DFT results

| Crystal | Space group | Method | Calculated band-gap energy [eV] | experiment |
|---|---|---|---|---|
| AgMgCl3 | R-3 | r²SCAN+rVV10 | 3.6 | - |
| tetragonal beta-Bi₂O₃ | - | r²SCAN | 2.1 | band gap 2.58 eV (β, tetragonal) |
| NiHfO₃ | R3c | HSE06 | 5.2 | - |
| CdI2-type VCl₂ | - | r²SCAN+rVV10 | 2.5 | - |
| ScInP₂ | P3m1 | HSE06 | 1.2 | - |
| laitakarite (Bi₄Se₃) | - | r²SCAN+rVV10 | 0.0 | - |
| Cs₂BaSiO₄ | Cmce | HSE06 | 5.0 | - |
| InSn₄Te₂ | R3̄m | r²SCAN | 0.0 | - |
| Ba₂YNbO₆ | Fm3̄m | HSE06 | 4.5 | band gap 3.8 eV (powder, diffuse reflectance) |
| KNb₁₃O₃₃ | P1 | HSE06 | 3.3 | - |
| Sr₅Ir₂O₉ | P321 | r²SCANh | 1.2 | - |
| CrVSbO₈ | C222₁ | HSE06 | 2.4 | - |
| Rb₂Mg₂(SO₄)₃ | P2₁3 | HSE06 | 7.8 | - |
| Cs8BaNi5Te10 | Cm | HSE06 | 1.6 | - |
| HgMoTe₂ | P6₃/mmc | HSE06 | 1.0 | - |
| Cs2PtTe3 | P21/m | r²SCAN+rVV10 | 1.0 | - |
| Zn₃GeO₂N₂ | Pmc2₁ | HSE06 | 2.4 | - |
| MgSnF₄ | P1̄ | HSE06 | 4.7 | - |
| Ca2ZnSn2O7 | Cmc21 | HSE06 | 3.8 | - |
| Hg2CdZnTe4 | I-4 | HSE06 | 0.9 | - |
| Tc₃NiPd₂ | P2₁/m | r²SCAN | 0.0 | - |
| LuAuS₂ | R3̄m | HSE06 | 2.8 | - |
| Pt₃Pb₂Te₂ | R3̄m | r²SCAN | 0.0 | - |
| La₃Bi₉O₁₆(NO₃)₄ | Pmm2 | HSE06 | 2.9 | - |